Simulation summary

Crystal  Space group  System  Method  Atomic volume [Å^3/atom]  lab value
tetragonal WCoNi₂  I4/mmm, tetragonal  -  r2SCAN meta-GGA  11.5  -
Mg4Se2STe  I-42m  -  DFT (PBEsol)  26.8  -
Y3Te2Se2  C2/m  -  r2SCAN meta-GGA  29.8  -
CuInSnTeSe3  P1  -  r2SCAN meta-GGA  28.4  -
cubic Ti₃Al (trititanium aluminide)  Pm3̄n, cubic  -  PET-MAD-S 1.6 (machine-learned potential)  16.6  Ti3Al (P63/mmc): volume 16.72 Å³/atom (300 K, diffraction)
cubic Co₂O₃ (cobalt(III) oxide)  Ia3̄, cubic  -  DFT-LDA  8.4  -
cubic Ni₃Sn  Fm3̄m, cubic  -  r2SCAN meta-GGA  12.6  volume 13.37 Å³/atom (diffraction)
tetragonal Ti₂Co₂Cu₂GaAl  P4̄m2, tetragonal  -  DFT (PBEsol)  12.5  -
Pd7AgCuSn3  Imm2  -  HSE06 hybrid DFT  16.1  -
orthorhombic Cu₂InBSe₄  Fmm2, orthorhombic  -  r2SCAN meta-GGA  20.4  -
hexagonal LuS (lutetium monosulfide)  P6₃/mmc, hexagonal  -  MACE-MPA-0 (machine-learned potential)  20.2  LuS (Fm-3m): volume 19.21 Å³/atom (diffraction)
monoclinic Mg₄WTe₃O₁₆  C2, monoclinic  (001) biaxial strain, ε = -1%  r2SCAN meta-GGA  10.8  -